| Formula | Symmetry | Functional | Remark | V/N [Å^3/atom] | measured |
|---|---|---|---|---|---|
| orthorhombic ZnSiN2 | Pna2_1, orthorhombic | vdW-DF-cx | - | 10 | - |
| orthorhombic Lu1 Ni1 Si3 | Cmmm, orthorhombic | OFR2 | - | 16 | - |
| orthorhombic Co2 O5 Sr2 | Ima2, orthorhombic | PBE+U | - | 14 | volume 13.36 Å³/atom (diffraction) |
| Ba3Sr2Ti5O15 | C2/m | revPBE | - | 13 | - |
| tetragonal O2 Sr1 | I4/mmm, tetragonal | optB86b-vdW | - | 14 | volume 13.76 Å³/atom (diffraction) |
| rock-salt CsH | Fm-3m | r²SCAN+D3 | - | 32 | volume 32.40 Å³/atom (diffraction) |
| Cs2ZnGe3S8 | P21/c | r²SCAN0 | it relaxed far from the starting structure | 29 | volume 27.55 Å³/atom (293 K, diffraction) |
| monoclinic Pt3 Ta1 | P2_1/m, monoclinic | PBE+D3 | - | 15 | volume 15.35 Å³/atom (diffraction) |